NaGaS2 (sodium gallium sulfide) [P-3m1] was studied in r2SCAN meta-GGA, where its electron effective mass equals 0.46 m₀.
Within r2SCAN+D3(BJ)-ATM, Sc2C (scandium carbide) [P-3m1] (+1% (0001) biaxial strain, out-of-plane dimension fixed) is found to have a near-Fermi-level density of states (DOS, window half-width ≈ 0.2 eV) of 0.794 states/eV per atom, a ⟨v_F⟩ of 2.172 10⁵ m/s, an E(ε) − E(0) of 2.835 meV/atom and a ⟨σ_∥⟩ (tension positive) of 2.521 GPa.
Within DFT (PBEsol), Cd1 Ge1 Li2 Se2 Te2 [C2] (remark: doubtful) is found to have a static dielectric constant κ of 10.7.
Al1 Ga3 N3 P1 [Pm] (ε_[100] = -1.6%, uniaxial) was studied in HISS, where its calculated E_g equals 1.46 eV.
InFeF6 (indium iron fluoride) [P-1] (-1.5% strain along the [11-20] axis, no transverse cell relaxation) was studied in HSE06 hybrid DFT, where its maximum zone-centre phonon frequency ω_max of the modelled cell equals 636.3 cm^-1 and its largest atomic spin magnetic moment equals 4.288 μ_B.
Within r2SCAN+SOC, Ag3 Au1 Cs1 Rb1 Sb2 [Cm] is found to have an electron effective mass of 0.33 m₀.
MgCdZn3Se5 (magnesium cadmium zinc selenide) [Imm2] was studied in r2SCAN meta-GGA, where its ΔE_f equals -0.94 eV atom⁻¹.
Ca1 O6 Sr1 Te1 Zn1 [Cm] was studied in DFT (PBEsol) (remark: without LO-TO splitting), where its highest-frequency Γ mode without LO–TO splitting equals 700 cm^-1.
LuCoIn5 [P4/mmm] was studied in AM05, where its ΔE_f equals -0.24 eV atom⁻¹.
Sr2Cu3Ge (strontium copper germanide) [R-3m] was studied in DFT (PBEsol), where its calculated E_g equals 0.00 eV.
Within optPBE-vdW, rhombohedral NiF3 [R-3c] is found to have a magnetic moment of 0.25 μB per atom.
Fr2CdTe2 (francium cadmium telluride) [Ibam] (in the unit cell of Fr2ZnTe2) was studied in r2SCAN meta-GGA (remark: without LO-TO splitting), where its highest-frequency Γ mode without LO–TO splitting equals 160 cm^-1.
Within PET-OMAD-S (machine-learned potential), Cu1 In3 Sb2 Te2 [P-4m2] is found to have a single-crystal elastic constant C44 of 26.29 GPa, a Poisson's ratio (Voigt–Reuss–Hill average) of 0.313, a polycrystalline longitudinal sound velocity of 3.477 km s⁻¹, an isotropic aggregate V_S of 1.814 km s⁻¹ and an elastic-constant Debye temperature T_D of 190.0 K.
NbW intermetallic [Amm2] was studied in r2SCAN meta-GGA, where its ρ_calc equals 13.71 g/cm³, its mean distance to the closest neighbouring atom equals 2.778 Å, its unit-cell edge length a equals 4.553 Å, its cell parameter along the b axis equals 6.446 Å, its cell length c equals 9.135 Å and its average Nb-site bond length (14 nearest neighbors) equals 2.979 Å.
HfNbNiSi3 (hafnium niobium nickel silicide) [Amm2] was studied in MACE-MPA-0 (machine-learned potential) (remark: without LO-TO splitting), where its highest-frequency Γ mode without LO–TO splitting equals 333 cm^-1.
Within PET-OMat-S (machine-learned potential), HfZr2Zn3 [P4/mmm] is found to have a polycrystalline shear modulus in the Voigt-Reuss-Hill approximation of 39.56 GPa, a VRH Young's modulus of 105.7 GPa, a single-crystal elastic constant C11 of 130.3 GPa, a single-crystal elastic constant C12 of 96.62 GPa, a single-crystal elastic constant C13 of 96.27 GPa and a single-crystal elastic constant C33 of 131.1 GPa.
ordered Sn0.4Si0.2Ge0.4 [R3m] was studied in r2SCAN meta-GGA, where its unit-cell edge length a equals 4.231 Å, its cell length c equals 52.23 Å, its ρ_calc equals 5.054 g/cm³, its mean distance to the closest neighbouring atom equals 2.541 Å, its shortest Sn–neighbor distance in the first coordination shell equals 2.585 Å and its longest center-to-vertex distance in the Sn coordination polyhedron equals 2.814 Å.
Pd3Cd [Pm-3m] was studied in PET-MAD-S 1.6 (machine-learned potential), where its average volume per atom equals 15.8 Å^3/atom.
Within r2SCAN meta-GGA, MgScMoO4 [Imma] is found to have an average volume per atom of 11.4 Å^3/atom.
Within PBEsol+DMFT, LaTi2Zn [P4/mmm] is found to have a largest local d moment surviving at long times in the paramagnet of 0.274 μ_B, a maximum instantaneous local moment of a d shell of 1.729 μ_B and a ratio of the quasiparticle effective mass to the band mass of 1.227.
Within AM05, Sr2Ge (strontium germanide) [Fm-3m] (ε_[111] = -1.5%, uniaxial) is found to have an E(ε) − E(0) of 0.819 meV/atom and a uniaxial stress (tension positive) of -0.464 GPa.
GdPd2In intermetallic [Fm-3m] (under biaxial strain of -1% in the (001) plane) was studied in HSE06 hybrid DFT, where its average volume per atom equals 19.6 Å^3/atom. In experiments on unstrained GdPd2In (Fm-3m), the volume is 19.27 Å³/atom (diffraction).
Within optB88-vdW, Zr5Mo intermetallic [C2/m] (under biaxial strain of +2.4% in the (001) plane) is found to have a near-Fermi-level density of states (DOS, window half-width ≈ 0.2 eV) of 1.407 states/eV per atom.
Within Stillinger-Weber (force field), CdZn3SSe3 [Cm] (remark: without LO-TO splitting) is found to have a highest-frequency Γ mode without LO–TO splitting of 430 cm^-1.
Bi1 In1 S6 Sb2 [R3m] was studied in HSE06+D3(BJ), where its lowest ω_opt(Γ) (< 0 if imaginary) equals 22.53 cm^-1.
Ga2AlN3 [I-4m2] (-1.6% uniaxial strain along [110]) was studied in HSE06+BSE, where its RI at 589 nm (incl. excitons) equals 2.333.
SnS2 (tin sulfide) [Fd-3m] (-3.6% strain along the [001] axis, no transverse cell relaxation) was studied in DFT (PBEsol), where its lowest ω_opt(Γ) (< 0 if imaginary) equals 54.24 cm^-1.
Within RPA@r2SCAN, K2AlH5 [P4/mmm] is found to have a ΔE_f of -0.32 eV atom⁻¹.
D019 Fe3Sn [P63/mmc] (under biaxial strain of +1.2% in the (0001) plane) was studied in r2SCAN meta-GGA, where its average volume per atom equals 14.4 Å^3/atom. Experiment gives unstrained Fe3Sn (P63/mmc) a volume of 13.98 Å³/atom (diffraction).
Within DFT (PBEsol), Cs2AsCl5 [I4mm] is found to have an incompressibility of 11 GPa.
IrCu7 intermetallic [Fm-3m] was studied in PBEsol+SOC, where its near-Fermi-level density of states (DOS, window half-width ≈ 0.2 eV) equals 0.456 states/eV per atom.
C1 F2 Sc2 [R-3m] (under biaxial strain of +0.75% in the (0001) plane) was studied in rVV10, where its average volume per atom equals 13.4 Å^3/atom.